How well do first-principles methods describe C22H19NOSe (P1)?

Volume
- calculated, r2SCAN+D3(BJ): 9.982 Å³/atom
- calculated, HSE06+D3(BJ): 10.08 Å³/atom
- calculated, MACE-MPA-0+D3(BJ) (machine-learned potential): 10.78 Å³/atom
- calculated, r2SCAN+rVV10: 9.92 Å³/atom
- calculated, rVV10: 10.01 Å³/atom
- experiment: 10.32 Å³/atom (100 K, diffraction)